zinc-blende HgSe
functional: MS2
average volume per atom: 29 Å³ per atom
observed: volume = 27.98 Å³/atom (diffraction)

L12 FeNi3 in Pm-3m
functional: revTPSS
average volume per atom: 11 Å³ per atom
observed: volume = 11.14 Å³/atom (diffraction)

beta-FeB
functional: r²SCAN+D3
average volume per atom: 8 Å³ per atom
observed: volume = 8.23 Å³/atom (300 K, diffraction)

perovskite YTiO3
functional: rVV10
average volume per atom: 12 Å³ per atom
observed: volume = 11.47 Å³/atom (127 K, diffraction)

Pb2VO2(SeO3)2Cl in P21
functional: DFT (LDA)
average volume per atom: 15 Å³ per atom
observed: volume = 15.75 Å³/atom (293 K, diffraction)

Na7Co2O6 in C2/c
functional: vdW-DF-cx
average volume per atom: 14 Å³ per atom
observed: volume = 14.47 Å³/atom (diffraction)

A15 Mo3Si in Pm-3n
functional: OFR2
average volume per atom: 14 Å³ per atom
observed: volume = 14.61 Å³/atom (diffraction)

TiBe12 in I4/mmm
functional: SCAN
average volume per atom: 9 Å³ per atom

B1 LiF
functional: DFT (LDA)
average volume per atom: 7 Å³ per atom
observed: volume = 8.17 Å³/atom (diffraction)

HgIn2S4 thiospinel
functional: revTPSS
average volume per atom: 24 Å³ per atom
observed: volume = 22.57 Å³/atom (diffraction)

spinel ZnGa2O4 in Fd-3m
functional: vdW-DF3-opt2
average volume per atom: 11 Å³ per atom

ZrPd in Cmcm
functional: r²SCAN-L
average volume per atom: 19 Å³ per atom

Pb3Bi(PO4)3 in Cc
functional: PBE+D3
average volume per atom: 15 Å³ per atom

A15 Mo3Al in Pm-3n
functional: SCAN
average volume per atom: 15 Å³ per atom

InSb2S4Cl in C2/m
functional: rVV10
average volume per atom: 25 Å³ per atom
observed: volume = 24.32 Å³/atom (293 K, diffraction)

RhGa3 in P42/mnm
functional: r²SCAN+D3
average volume per atom: 17 Å³ per atom
observed: RhGa3 (Cmc21): volume = 15.56 Å³/atom (diffraction)

Au in Fm-3m
functional: DFT (r2SCAN)
average volume per atom: 18 Å³ per atom
observed: volume = 16.96 Å³/atom (diffraction)

xenotime YPO4
functional: SCAN
average volume per atom: 12 Å³ per atom
observed: volume = 11.94 Å³/atom (diffraction)

PrPt in Pnma
functional: RPBE
average volume per atom: 26 Å³ per atom

La3Si2 in P4/mbm
functional: DFT-PBEsol
average volume per atom: 27 Å³ per atom

CrP4 in C2/c
functional: revTPSS
average volume per atom: 15 Å³ per atom

spinel ZnCo2O4
functional: r²SCAN+U
average volume per atom: 9 Å³ per atom

NaInTe2 in I4/mcm
functional: revPBE
average volume per atom: 34 Å³ per atom
observed: volume = 31.53 Å³/atom (diffraction)

vacancy-ordered layered perovskite Cs3Bi2Br9
functional: optB86b-vdW
average volume per atom: 38 Å³ per atom
observed: volume = 38.79 Å³/atom (diffraction)